At the PBE0 level, SrZnO₂ (strontium zinc oxide) in Pnma, no. 62 shows a mean atomic volume of 14 A^3/atom. In the lab, it shows a volume of 13.90 Å³/atom (diffraction).
According to r²SCAN+rVV10, the (102) surface of MgIn₂SnAs₄ (magnesium indium tin arsenide) in I4̄2m, no. 121 has a specific surface energy of 0.7 J/m².
At the the study of a defect (r²SCAN+rVV10, against HSE06's band edges) level, interstitial Be in HgCd₃S₄ (mercury cadmium sulfide) in P4̄3m, no. 215 shows an E_f(defect) at EF = (EV + EC)/2 for the most favorable chemical potentials of 1.30 eV and an energy to form the interstitial from its elemental reservoir at a mid-gap Fermi level of -0.69 eV.
According to r²SCANh, Bi8Cd16NbSb7O48 in R3 has a calculated Eg of 3.2 eV.
According to DFT-r2SCAN, the (101) surface of Ti₆Ge₅ (titanium germanide) in Ibam, no. 72 has a specific surface energy of 1.7 J/m².
According to DFT-r2SCAN, BaSr₂Ca₂F₁₀ (barium strontium calcium fluoride) in I4/mmm, no. 139 has a formation energy per atom of -4.2 eV per atom.
According to DFT-r2SCAN, Sc₅Co₂In₄ intermetallic in Pbam, no. 55 has a density of 6.13 g cm⁻³, a decomposition energy ΔEd (compound minus competing phases) of 2 meV/atom, a cohesion energy of 4.05 eV per atom and a density of states at the Fermi energy of 0.48 per eV per atom.
At the DFT-r2SCAN level, Ca₂Eu₂In₂N (calcium europium indium nitride) in I4₁/amd, no. 141 shows a B0 of 46 GPa.
At the DFT-HSE06 level, Be₂GeSiP₄ in I4̄, no. 82 shows a hole Fermi surface complexity factor (HSE06) of 1.8, a HSE06 hole effective mass along the lightest direction of 0.44 m0, a largest principal hole effective mass (HSE06) of 0.49 m0, a minimum vertical separation between the two highest valence bands near the VBM (HSE06) of 0.03 eV, an assured valence-band Fermi surface complexity factor Nv*K* from HSE06 of 1.8 and an assured DOS mass md* for holes from HSE06 of 0.68 m0.
At the RPBE level, the (001) surface of TiTaSe in P4/nmm shows a RPBE-calculated hydrogen adsorption energy ΔE_H* of 0.99 eV.
According to RPBE, the (210) surface of LaZn₁₁ intermetallic in I4₁/amd, no. 141 (remark: on (210), C next to La, O to La and Zn) has a RPBE energy of CO₂ fragments coadsorbed on neighboring sites of -0.40 eV.
At the DFT-r2SCAN level, interstitial B in CoNiSi₄ (cobalt nickel silicide) in P4/mmm, no. 123 shows a B binding energy (one added atom) of -3.40 eV, a ΔV on adding one B atom of 7.1 Å3 and a M_tot(host cell + one B atom) − M_tot(host cell) of 0.59 Bohr magnetons.
According to DFT-r2SCAN, the Zr₈Sn₄CN₃ (0001) surface in P3̄m1, no. 164 has a specific surface energy of 1.8 J/m².
According to RPBE, the (111) surface of Co₃Pt intermetallic in Pm3̄m, no. 221 (slab: large) has a RPBE-calculated hydrogen adsorption energy ΔE_H* of -0.40 eV, a RPBE-calculated sulfur adsorption energy ΔE_S* of -1.56 eV and a ΔE_H* − ΔE_S* (RPBE) of 1.16 eV.
According to DFT-r2SCAN, Bi16AuSc15S48 in R3 has a density of 4.98 g cm⁻³, a decomposition energy ΔEd (compound minus competing phases) of 59 meV/atom, a cohesion energy of 4.21 eV per atom and a density of states at the Fermi energy of 0.00 per eV per atom.
At the DFT-r2SCAN level, trirutile-type MgTa₂O₆ shows a surface oxygen vacancy formation energy of 6.26 eV.
According to DFT-r2SCAN, the Pb₁₆Zn₄HfTi₃Nb₈O₄₈ (001) surface in Cm, no. 8 has a specific surface energy of 0.8 J/m².
At the r²SCAN+rVV10 level, the AgCuHgSiS₄ (103) surface in I4̄, no. 82 shows a specific surface energy of 0.6 J/m².
According to RPBE, the (112) surface of CeAu₂Al₂ intermetallic in P4/nmm, no. 129 has a RPBE-calculated oxygen adsorption energy ΔE_O* of -2.122 eV.
According to r²SCAN, at 300 K with vibrations, MgHf₃N₄ (magnesium hafnium nitride) in Pm3̄m, no. 221 has a r2SCAN volume at 300 K including vibrational effects of 11.39 A^3/atom.
According to DFT-r2SCAN, SrCaGe (strontium calcium germanide) in Pnma, no. 62 (temperature: 300, doping: 20) has an n-type Fermi surface complexity factor Nv*K* at 10²⁰ cm⁻³ and 300 K of 1.1, a ratio of the maximum n-type power factor along the best axis to the worst-axis power factor at the same carrier concentration and 300 K of 4.9, a p-type Fermi surface complexity factor Nv*K* at 10²⁰ cm⁻³ and 300 K of 3.2 and a ratio of the maximum p-type power factor along the best axis to the worst-axis power factor at the same carrier concentration and 300 K of 14.7.
According to DFT-HSE06, Na5AuO3 in C2/m has a calculated minimum direct band gap of 3.68 eV.
At the DFT-HSE06 level, Ba₃Lu₂O₆ (barium lutetium oxide) in I4/mmm, no. 139 shows a formation energy per atom of -3.1 eV per atom.
At the r²SCAN+rVV10, against HSE06's band edges level, Na on Cd's site in Mg2Cd3Se5 in I-4m2 shows a deepest defect level measured from the nearest band edge of 0.56 eV and an acceptor transition level of the dopant relative to the valence-band maximum of 0.56 eV.
At the DD-r²SCANH with spin-orbit coupling level, Cd₂ZnS₃ (cadmium zinc sulfide) in Imm2, no. 44 shows a calculated Eg of 2.9 eV.
According to DFT-r2SCAN, the (001) surface of Dy₂Ir₂Zn intermetallic in Immm, no. 71 has a specific surface energy of 1.4 J/m².
At the r²SCAN+rVV10 level, BaCu₂SnS₄ (barium copper tin sulfide) in P3₁21, no. 152 shows a B0 of 62 GPa.
According to DFT-r2SCAN, HfSnTe₄ (hafnium tin telluride) in Cmc2₁, no. 36 has a m*_DOS,e of 0.94 m0, a hole density-of-states effective mass of 0.62 m0, a r²SCAN mean hole effective mass mh* of 0.39 m0, a closest approach in energy of the next band to the lowest conduction band in the vicinity of the CBM of 0.00 eV, a lightest principal electron mass of 0.34 m0 and a maximum directional electron effective mass of 0.59 m0.
At the DFT-r2SCAN level, the Er₅Ge₃N (101̄1) surface in P6₃/mcm, no. 193 shows a specific surface energy of 1.4 J/m².
According to DFT-r2SCAN, Ti5CuSb3 in P63/mcm has an elongation of the crystal's equilibrium form of 1.12, a flatness of the crystal's equilibrium form of 1, a Wulff area fraction of the main facet family of 56 %, a weighted surface energy of the Wulff shape of 1.334 J/m², a formation energy at a particle size of 5 nm of -0.360 eV per atom and a sphericity of the equilibrium crystal shape of 0.93.
At the DFT-r2SCAN level, the (112) surface of ZrNbAl₆ intermetallic in P4/mmm, no. 123 shows a work function φ of 4.0 eV.
According to DFT-r2SCAN, ErMn₂Si₂ (erbium manganese silicide) in I4/mmm, no. 139 has a formation energy per atom of -0.6 eV per atom.